1. hexagonal ordered W0.75Mo0.25S2 [No. 187], uniaxial strain ∥ [1-100]: -0.5%: GFN1-xTB (tight binding) volume 17 Å^3/atom
2. trigonal Sn2NiAu [No. 162]: DFT-PBE volume 21 Å^3/atom
3. trigonal SiC [No. 156]: PET-OMAD-S (machine-learned potential) volume 10 Å^3/atom [experiment: SiC (51-layer polytype, R3m): volume = 10.34 Å³/atom (diffraction)]
4. perovskite SnBaO3: DFT-PBE volume 15 Å^3/atom [experiment: volume = 13.87 Å³/atom (diffraction)]
5. tetragonal Tc2ThSi2 [No. 139], (001)-plane biaxial strain: -1.6%: DFT-r2SCAN volume 18 Å^3/atom
6. monoclinic ordered Sn0.0625Si0.4375Ge0.5 [No. 8], (100)-plane biaxial strain: -2.4%: DFT-PBE volume 22 Å^3/atom
7. orthorhombic Ti2ZrPb3O9 [No. 65]: DFT-r2SCAN volume 13 Å^3/atom
8. cubic Ga3SbN4 [No. 215]: DFT-PBE volume 14 Å^3/atom
9. tetragonal Al8CoLu2 [No. 123], 3 GPa: PET-OMat-S (machine-learned potential) volume 17 Å^3/atom
10. tetragonal Pd6FeMn [No. 123]: DFT-PBE volume 15 Å^3/atom
11. rhombohedral In2S3 [No. 166], (0001)-plane biaxial strain: -0.75%: r2SCAN+rVV10 volume 22 Å^3/atom [experiment: unstrained In2S3 (R-3c): volume = 21.83 Å³/atom (diffraction)]
12. InGaO3 [R3c], +1.6% biaxial strain in the (11-20) plane: PET-MAD-S 1.6 (machine-learned potential) volume 11 Å^3/atom [experiment: unstrained InGaO3 (P63/mmc): volume = 11.42 Å³/atom (diffraction)]
13. monoclinic NiPt3Si4 [No. 6]: PET-OMat-S (machine-learned potential) volume 15 Å^3/atom
14. tetragonal YSc4N5 [No. 139]: PET-OMAD-S (machine-learned potential) volume 12 Å^3/atom
15. cubic Na3P [No. 225]: DFT-PBEsol volume 21 Å^3/atom [experiment: Na3P (P63/mmc): volume = 23.32 Å³/atom (165 K, diffraction)]
16. orthorhombic SnO2 [No. 56]: rigid-ion Morse (force field) volume 18 Å^3/atom [experiment: SnO2 (P42/mnm): volume = 11.92 Å³/atom (diffraction)]
17. monoclinic Ga6PAs2Sb3 [No. 6]: DFT-PBEsol volume 25 Å^3/atom
18. trigonal ScLaO3 [No. 164]: DFT-PBEsol volume 13 Å^3/atom [experiment: ScLaO3 (Pnma): volume = 13.31 Å³/atom (diffraction)]
19. rhombohedral Fe2MnSi [No. 166]: MACE-MPA-0 (machine-learned potential) volume 11 Å^3/atom [experiment: Fe2MnSi (Fm-3m): volume = 10.92 Å³/atom (diffraction)]
20. In3BP4 [R3m]: PET-OMAD-S (machine-learned potential) volume 22 Å^3/atom
21. Pd2NiB3 [Cmcm], +2% uniaxial strain along [010]: CHGNet 0.3.0 (machine-learned potential) volume 10 Å^3/atom
22. orthorhombic Ge2ZrTiO6 [No. 25]: MACE-MPA-0 (machine-learned potential) volume 14 Å^3/atom
23. monoclinic SbNb2PO10 [No. 6]: PET-OMAD-S (machine-learned potential) volume 14 Å^3/atom
24. orthorhombic NiCoFe14 [No. 65], (001)-plane biaxial strain: +2%: DFT-PBEsol volume 11 Å^3/atom